Simulation summary

compound  space group  system  method  remark  result  lab value
TiS$_{2}$ (titanium disulphide)  Pnma, no. 62  -  DD-RSH-CAM  -  computed DD-RSH-CAM minimum direct gap minus fundamental gap 0.00 eV  -
MgTeO$_{4}$  P2$_{1}$/c, no. 14  temperature: 300  r2SCAN+rVV10  -  κ$_{L}$ along c at room temperature (r2SCAN-BTE) 26.15 W/(m·K)  -
SrPd$_{4}$As$_{2}$  Cmmm, no. 65  -  r2SCAN with the coupling to phonons  -  electronic specific heat coefficient γ calculated with r2SCAN 11.57 mJ/(mol K²)  -
Ti$_{5}$Al$_{2}$C$_{2}$N  R-3m, no. 166  -  r2SCAN  -  compression modulus 166 GPa  -
NaS$_{2}$ (disodium tetrasulfide)  I-42d, no. 122  -  r2SCAN  -  average volume per atom 22.6 Å3/atom  volume = 22.62 Å³/atom (diffraction)
La$_{2}$Si$_{3}$O$_{9}$  P6$_{3}$/m, no. 176  -  r2SCAN0  without LO-TO splitting  ω$_{max}$(Γ) 1109 1/cm  -
NaInNb(PO4)3  R-3  -  r2SCAN  -  magnetization M 0.00 μB/atom  -
NaAu2Ga  Pnma  element: Na  PBEsol, harmonic  -  minimum PBEsol ω$_{opt}$ at Γ (< 0 if imaginary) 8 1/cm; PBEsol wavenumber of the highest mode at q = 0 with no LO-TO correction 223 1/cm; min ω$_{ph}$(q) over cell-doubling q (PBEsol, < 0 if imaginary) 21 1/cm; most negative imaginary-mode wavenumber calculated with the PBEsol functional (0 if none) 0 1/cm; maximum phonon frequency (PBEsol) 223 1/cm; average phonon frequency (PBEsol) 115 1/cm  -
Ba$_{3}$Zr$_{2}$O$_{7}$  I4/mmm, no. 139  -  r2SCAN  -  formation energy from the elements -3.48 eV/atom  -
GaS (gallium monosulfide)  R3m, no. 160  -  r2SCAN+D4  -  magnetization M 0.00 μB/atom  -
Ti$_{5}$CuGa$_{3}$  P6$_{3}$/mcm, no. 193  wavelength: 555, thickness: 200  PBEsol  -  minimum plasma frequency over polarization directions 2.03 eV; ratio of the second-largest to the largest principal plasma energy 0.50; reflectance (555 nm) 47 %; plasmonic figure of merit −ε′/ε″ at 555 nm 0.00; color coordinate L* 74; a* value 1  -
Tm$_{2}$In$_{3}$  P4/m, no. 83  -  r2SCAN  4f moments left out  magnetization M 0.00 μB/atom  -